Within DFT (PBEsol), Ga4SnO8 (C2/m) is found to have a m<sub>e</sub>* of 0.25 mₑ.
Within RPBE, CsCl-type HgMn is found to have a DOS within ~0.4 eV of E<sub>F</sub> of 0.567 states/eV per atom and a largest on-site spin moment of 4.061 Bohr magnetons. In the lab, HgMn (Pm-3m) shows an ordered moment of 3.7 μB (powder, for Mn, neutron diffraction).
Within DFT (PBE), wurtzite indium phosphide is found to have an elastic stiffness constant C<sub>33</sub> of 121.7 GPa and an elastic stiffness constant C<sub>44</sub> of 26.22 GPa.
Within r²SCAN+rVV10, Mn<sub>2</sub>CuAl (Pmmm) is found to have a calculated E<sub>g</sub> of 0.00 eV.
Within GFN1-xTB (tight binding), Sn3Ge4Si3 (Cm) is found to have a θ<sub>D</sub> from elastic constants of 255.4 K.
Within r2SCAN meta-GGA, TiTaNbN3 (C2) is found to have a lattice parameter a of 5.311 angstrom, a b-axis lattice constant of 9.343 angstrom, a cell length c of 3.059 angstrom, a density of 9.731 g/cm3 and a mean NN distance of 2.139 angstrom.
Within DFT (PBE), a free-standing 2D crystal of tantalum disulfide (+1% biaxial strain in its plane) (remark: without LO-TO splitting) is found to have a highest optical phonon frequency at Γ of 382 cm-1.
Within r2SCAN meta-GGA, wurtzite ZnS (P63mc) (+2.4% uniaxial strain along [11-20]) is found to have a lowest Γ-point phonon frequency excluding acoustic modes (imaginary reported as negative) of 71.63 cm-1.
Ba<sub>2</sub>YInSe<sub>5</sub> (Cmc2<sub>1</sub>) was studied in r2SCAN meta-GGA, where its lattice parameter a equals 4.289 angstrom, its b-axis lattice constant equals 19.00 angstrom, its cell length c equals 13.43 angstrom, its density equals 5.301 g/cm3, its mean NN distance equals 2.812 angstrom and its shortest Ba–neighbor distance in the first coordination shell equals 3.274 angstrom. Experiment gives it a = 4.252, b = 18.74, c = 13.271 Å (153 K, diffraction, on the paper's own axes).
Within DFT (PBE), CaSnF<sub>6</sub> (R-3) (remark: without LO-TO splitting) is found to have a highest optical phonon frequency at Γ of 583 cm-1.
MgCdS2 (P4/mmm) was studied in r2SCAN meta-GGA, where its calculated minimum direct band gap equals 2.075 eV.
Within r2SCAN meta-GGA, titanium dioxide (P3<sub>2</sub>21) (-0.8% uniaxial strain along [1-100]) is found to have a volume per atom of 19.7 Å³ per atom. When unstrained TiO2 (P42/mnm) is measured, the volume is 10.38 Å³/atom (diffraction).
Within SevenNet-0 (machine-learned potential), SnGe2S3 (I4/mmm) (remark: without LO-TO splitting) is found to have a highest optical phonon frequency at Γ of 189 cm-1.
Sc<sub>2</sub>Ge<sub>2</sub>Te<sub>5</sub> (P-3m1) (-2.4% biaxial strain in the (0001) plane) was studied in rev-vdW-DF2, where its strain perpendicular to the (0001) plane equals 1.683 %.
lithium hexafluorotitanate (P4<sub>2</sub>/mnm) (-1% uniaxial strain along [100]) was studied in DFT (PBE), where its ΔE vs. the undeformed cell equals 0.218 meV per atom and its uniaxial stress (tension positive) equals -0.603 GPa.
Within r2SCAN meta-GGA, Hf2ZrTi2N5 (Imm2) (+1.6% biaxial strain in the (100) plane) is found to have a lattice parameter a of 3.108 angstrom, a b-axis lattice constant of 4.511 angstrom, a cell length c of 15.93 angstrom, a density of 9.129 g/cm3, a mean NN distance of 2.206 angstrom and a shortest Ti–neighbor distance in the first coordination shell of 2.187 angstrom.
Within DFT (PBE), wurtzite MgSe (P63mc) is found to have an arithmetic mean of the Voigt and Reuss shear moduli of 15.86 GPa, a Hill-averaged Young's modulus of 42.61 GPa, an elastic stiffness constant C<sub>11</sub> of 68.41 GPa, an elastic stiffness constant C<sub>12</sub> of 37.54 GPa and an elastic stiffness constant C<sub>13</sub> of 31.85 GPa.
ZrTiVN<sub>3</sub> (P3m1) (-3% biaxial strain in the (11-20) plane, other dimensions held) was studied in DFT (PBEsol), where its DOS within ~0.2 eV of E<sub>F</sub> equals 0.461 states/eV per atom, its ΔE vs. the undeformed cell equals 41.91 meV per atom and its mean in-plane stress σ<sub>∥</sub> (positive = tensile) equals -24.43 GPa.
Within DFT (PBE), HgCd<sub>2</sub>STe<sub>2</sub> (P3m1) is found to have a calculated E<sub>g</sub> of 0.00 eV.
Within PET-OMAD-S (machine-learned potential), HfZrSi<sub>2</sub>O<sub>8</sub> (C222) (+1% uniaxial strain along [100], other dimensions held) is found to have a lowest Γ-point phonon frequency excluding acoustic modes (imaginary reported as negative) of 107.9 cm-1.
Within DFT (PBEsol), CsNaPb<sub>2</sub>Br<sub>6</sub> (P4/mmm) is found to have a m<sub>e</sub>* of 0.21 mₑ.
AlSr<sub>2</sub>VO<sub>6</sub> (P4/mmm) was studied in PET-MAD-S 1.6 (machine-learned potential), where its bulk modulus B equals 180 GPa.
Within HSE06@PBE, BaAl<sub>2</sub>SnO<sub>6</sub> (R32) (at 4.5 GPa) is found to have a calculated E<sub>g</sub> of 1.65 eV.
Within r2SCAN meta-GGA, Ga (I-43d) (+1% biaxial strain in the (111) plane) is found to have a calculated E<sub>g</sub> of 0.00 eV. As measured, unstrained Ga (Cmce) has a band gap of 0 eV (a metal, no gap).
Within HSE06 hybrid DFT, B20 iron monosilicide (remark: doubtful: the step to a band edge, which was taken from another method's bands, may not hold here) is found to have a calculated E<sub>g</sub> of 1.43 eV. Measurements on it find a band gap of 0.06 eV (B20 cubic chiral, single crystal, electrical resistivity).
Within r2SCAN meta-GGA, ZrTiSn<sub>2</sub> (Pmn2<sub>1</sub>) (-0.75% biaxial strain in the (010) plane) is found to have a maximum distance from Zr to its first-shell neighbors of 3.266 angstrom and a strain perpendicular to the (010) plane of 1.007 %.
kyanite (Al2SiO5) (P-1) (-3% uniaxial strain along [001]) was studied in rigid-ion Morse (force field), where its ΔE vs. the undeformed cell equals 6.631 meV per atom and its uniaxial stress (tension positive) equals -7.785 GPa.
Within WC, Cr2O3 (R-3c) (+2% biaxial strain in the (10-10) plane, other dimensions held) is found to have a largest on-site spin moment of 2.688 Bohr magnetons. In the lab, unstrained Cr2O3 (R-3c) shows an ordered moment of 2.76 μB (for Cr, extrapolated to 0 K).
Mg<sub>2</sub>CuGeO<sub>4</sub> (Cm) was studied in DFT (PBEsol), where its DOS within ~0.2 eV of E<sub>F</sub> equals 0.296 states/eV per atom.
W<sub>2</sub>S<sub>3</sub>Se (Cm) was studied in GFN1-xTB (tight binding), where its configurational energy (Pmn21 ordering taken as zero) equals 8.264 meV per atom.
TiNbB<sub>4</sub> (P6/mmm) was studied in DFT (PBEsol), where its elastic stiffness constant C<sub>33</sub> equals 477.5 GPa, its elastic stiffness constant C<sub>44</sub> equals 264.6 GPa, its Voigt-Reuss-Hill Poisson ratio ν<sub>VRH</sub> equals 0.157, its polycrystalline longitudinal elastic wave velocity v<sub>l</sub> equals 10.32 km s⁻¹, its aggregate shear-wave velocity V<sub>S</sub> equals 6.584 km s⁻¹ and its θ<sub>D</sub> from elastic constants equals 1047 K.
FeNi<sub>3</sub>B<sub>4</sub> (Pm) was studied in PET-OMat-S (machine-learned potential), where its E<sub>f</sub> equals -0.27 eV/atom.